Simulation summary

Ni2Nb [Cmcm], (001) in-plane biaxial strain of +0.8% | SevenNet-0 (machine-learned potential) (remark: without LO-TO splitting) | highest Γ-point phonon frequency 235 cm⁻¹
TaWSi2C4 [P3m1] | GGA-PBEsol | N(E) within ~0.2 eV of E_F 0.308 states/eV per atom | Voigt–Reuss–Hill shear modulus 79.74 GPa | isotropic Young's modulus in the Voigt–Reuss–Hill (VRH) scheme 214.1 GPa | C11 378.1 GPa | C12 124.5 GPa | C13 142.2 GPa
TaCu3Al2 [P4/mmm] | GGA-PBEsol | C33 197.1 GPa | C44 123.8 GPa | polarization-averaged intraband plasma energy 5.543 eV | bare in-plane plasma frequency ω_p,ab 6.212 eV | intraband plasma frequency ω_p (E ∥ c) 3.872 eV | direction-averaged ρλ 12.15 10⁻¹⁶ Ω m²
ordered RuGe0.4Si0.6 [P4/mmm] | PET-OMAD-S (machine-learned potential) | incompressibility 237 GPa
CsBi2F7 [Cmmm], at 5 GPa | DFT-LDA | atomic volume 17.5 Å^3/atom
Si2CGe [Pmn21], +2.4% uniaxial deformation along [010] | BEEF-vdW | N(E) within ~0.2 eV of E_F 0.183 states/eV per atom
Fe2YSiP [I4mm] | r²SCAN (remark: without LO-TO splitting) | highest Γ-point phonon frequency 433 cm⁻¹
PbSi4O9 [C2] | r²SCAN | atomic volume 11.1 Å^3/atom
ordered In0.25Ga0.5Al0.25 [Pmmm] | HSE12 (remark: doubtful: the k-mesh, or the interpolation on it, may be too coarse) | N(E) within ~0.2 eV of E_F 0.325 states/eV per atom | average v_F 10.97 10⁵ m/s
BiYK2S4 [P2/m], +2.25% uniaxial deformation along [100] | HSE | atomic volume 26.9 Å^3/atom
AgH4WNS4 [I-4] | rVV10 | lowest zone-center optical phonon frequency (negative if imaginary) -174.1 cm⁻¹
Li6PO5Br [F-43m] | HSE | theoretical bandgap energy 7.10 eV
Ga3AlAs2Sb2 [R3m], -2% uniaxial strain along [1-100] | GGA-PBEsol | theoretical bandgap energy 0.00 eV
GaAlAsSb [P3m1] | DFT-LDA | theoretical bandgap energy 0.33 eV
Al2LaB2 [P-3m1], in the LaAl2C2 lattice | GGA-PBEsol | ρ_ab (phonon-limited, 300 K) 16.98 uOhm cm | phonon resistivity ρ_ph parallel to c at T = 300 K 17.77 uOhm cm | λ 0.376 | electron mean free path λ (300 K) 8.641 nm
Bi3Sn [Pmm2] | HSE | theoretical bandgap energy 0.00 eV
NiLa [P21/m] | WC | N(E) within ~0.4 eV of E_F 0.870 states/eV per atom
Cu10PtCo [C2/m], at a pressure of 3 GPa | HSE | atomic volume 12.1 Å^3/atom
NbS2 [R-3m], at a pressure of 0.5 GPa | BEEF-vdW | theoretical bandgap energy 0.00 eV [experiment: NbS2 (P63/mmc) at ambient pressure: band gap 0 eV (a metal, no gap)]
Ag7Pd [Fm-3m], in the PdZn7 lattice | TPSS | N(E) within ~0.2 eV of E_F 0.230 states/eV per atom
Zn2CaGe2 [C2/m] | r²SCAN | theoretical bandgap energy 0.00 eV
Li3PO4 [I-42m] | HSE | C33 114.5 GPa | C44 67.88 GPa | Poisson's ratio (Voigt–Reuss–Hill average) 0.245 | longitudinal sound velocity v_l (polycrystalline) 7.549 km/s | transverse sound velocity v_t of the polycrystalline aggregate 4.385 km/s | Θ_D (elastic) 681.4 K
ZnNiPtTi [I-4m2], -2.25% uniaxial deformation along [100] | r²SCAN | average v_F 1.838 10⁵ m/s | elastic strain energy 1.475 meV atom⁻¹ | uniaxial stress σ (positive in tension) -1.622 GPa
AlCdInSc [Pmmm] | HSE | Θ_D (elastic) 341.9 K